Simulation summary

compound, space group, case, functional, remark, volume per atom [Å³ per atom], expt.
tetragonal Cl1 P1 Zn2, P-4m2, -, LDA, -, 23.1, -
ε-Ag3Sn, Pmmn, under uniaxial strain of -0.8% in the [001] direction, LDA, -, 17.5, unstrained Ag3Sn (Pmmn): volume = 18.49 Å³/atom (diffraction)
trigonal ordered Sn0.75Si0.25, P3m1, -, PBE, -, 32.5, -
trigonal Ga1 H6 Li1 Pd1, P-31c, -, r2SCAN, -, 8.4, -
trigonal As2 B3 Ga1 Sb2, P3m1, under uniaxial strain of -1.6% in the [0001] direction, SevenNet-l3i5 (machine-learned potential), -, 17.8, -
HfZrTiN3, I4mm, -, PBEsol, -, 10.9, -
tetragonal Ca1 Cu1 Ga1 P2, I-4m2, -, WC, -, 17.8, -
orthorhombic C1 O2, C222_1, -, PBE, -, 8.1, "C1 O2 (Pa-3): volume = 14.82 Å³/atom (150 K, diffraction)"
hexagonal ordered Ni2Si0.5Ge0.5, P-6m2, -, PET-OMat-S (machine-learned potential), -, 11.4, -
cubic Ba1 O6 Sr1 Ti2, Fm-3m, -0.75% (001) biaxial strain, PBE, -, 12.5, -
cubic Fe1 Pd1, Pm-3m, -, r2SCAN, not the ground state, 14.0, -
rhombohedral ordered Mg0.5Hg0.5Se, R3m, -, PBEsol, -, 27.5, -